Calculated properties

## Zn2TiO4 [No. 91]
HSEsol results
calculated band-gap energy: 4.1 eV
measured: Zn2TiO4 (cubic inverse spinel, Fd-3m): optical gap 3.56 eV (direct Tauc plot, phase assigned within multiphase powder, diffuse reflectance Tauc plot)

## Mg3SSe2 [Immm]
LDA results
remark: doubtful
conduction-band effective mass: 0.29 m_0

## KLaZr2O6 [No. 123]
GGA-PBEsol results
Voigt–Reuss–Hill shear modulus: 86.29 GPa
polycrystalline Young's modulus (Hill): 220.8 GPa
elastic stiffness constant C11: 311.1 GPa
elastic stiffness constant C12: 69.18 GPa
elastic stiffness constant C13: 100.3 GPa

## GaAl5N5Sb [No. 156], (0001)-plane biaxial strain: +0.75%
BEEF-vdW results
calculated band-gap energy: 0.0 eV

## BaSiOSe2 [No. 19], at the lattice parameters of SrSiOSe2
r²SCAN results
Voigt–Reuss–Hill shear modulus: 21.89 GPa
polycrystalline Young's modulus (Hill): 57.03 GPa
ν_H: 0.302
polycrystalline P-wave velocity: 4.033 km/s
transverse elastic wave velocity in the polycrystal: 2.146 km/s

## Zr2CoAs2 [No. 194]
HSE06 results
calculated band-gap energy: 0.0 eV

## Hf4TlGaN2 [No. 187]
MS1 results
calculated band-gap energy: 0.0 eV

## YNi4B [No. 191], +1% biaxial strain parallel to (0001), zero out-of-plane strain
SevenNet-l3i5 (machine-learned potential) results
E_strained − E_unstrained: 2.703 meV per atom
direction-averaged in-plane stress σ_ip (positive for tension): 3.404 GPa

## BaFe4InO7 [No. 216]
rMS-RPBEl results
remark: not the ground state
electronic DOS in a window of about ±0.4 eV centered on the Fermi energy: 0.520 states/eV per atom
spin polarization near the Fermi level: -99.44 %
largest atomic spin magnetic moment: 3.703 μ_B

## C8H9NSe [P-1], +0.75% biaxial strain in the (001) plane
PET-OMat-S+D3(BJ) (machine-learned potential) results
remark: doubtful: the cell isn't fully relaxed
cell volume per atom: 10 A^3/atom

## hexagonal FeGe [No. 191]
rMS-RPBEl results
magnetization M: 0.7 μB/atom
measured: FeGe (cubic B20, P213): saturation moment per atom 0.5 μB

## TaIr2Co [Ama2]
LDA results
electronic DOS in a window of about ±0.2 eV centered on the Fermi energy: 0.574 states/eV per atom

## HfZr2CrC4 [No. 2], P-1 ordering
GGA-PBEsol results
magnetization M: 0.2 μB/atom

## Fe3Co4Ga [No. 123]
PBEsol+DMFT results
long-time d-shell moment in the paramagnet (maximum over sites): 2.453 μ_B
max. d-shell μ_inst: 2.704 μ_B

## Cu3Au-type TaIr3
r²SCAN results
electronic DOS in a window of about ±0.2 eV centered on the Fermi energy: 0.315 states/eV per atom
average Fermi velocity: 6.595 10⁵ m/s
Voigt–Reuss–Hill shear modulus: 225.8 GPa
polycrystalline Young's modulus (Hill): 557.6 GPa
elastic stiffness constant C11: 576.4 GPa
elastic stiffness constant C12: 237.7 GPa

## AgFe2SbTe4 [No. 40]
r²SCAN results
remark: not the ground state
density ρ: 5.479 g/cc
mean nearest-neighbor separation: 2.676 angstrom
length of lattice vector a: 8.749 angstrom
b-axis lattice constant: 9.347 angstrom
c lattice constant: 12.63 angstrom

## TiNbSi4 [F222]
MACE-MPA-0 (machine-learned potential) results
cell volume per atom: 14 A^3/atom

## MoRu2Zn [No. 225]
vdW-DF3-opt1 results
softest optical mode frequency at q = 0 (negative if unstable): 143.1 cm-1

## ordered ScP0.5Sb0.5 [No. 194]
optB88-vdW results
cell volume per atom: 22 A^3/atom

## Li3AcSb2 [No. 164]
GGA-PBEsol results
softest optical mode frequency at q = 0 (negative if unstable): 83.19 cm-1

## Pt3Ni3Cd2 [Pmmm]
HSE06 results
formation energy: -0.3 eV atom⁻¹

## CaLaY2Te4 [No. 10], +1.6% [001] uniaxial strain
rev-vdW-DF2 results
electronic DOS in a window of about ±0.2 eV centered on the Fermi energy: 0.504 states/eV per atom
E_strained − E_unstrained: 0.784 meV per atom
axial stress under uniaxial loading (tensile positive): 0.556 GPa

## ZnCuSn2O6 [No. 146]
LDA results
electronic DOS in a window of about ±0.2 eV centered on the Fermi energy: 0.409 states/eV per atom
spin polarization near the Fermi level: -99.02 %
largest atomic spin magnetic moment: 0.590 μ_B

## MgGa [No. 12], +0.8% [001] uniaxial strain
BEEF-vdW results
cell volume per atom: 20 A^3/atom
measured: unstrained MgGa (I41/a): volume 19.16 Å³/atom (diffraction)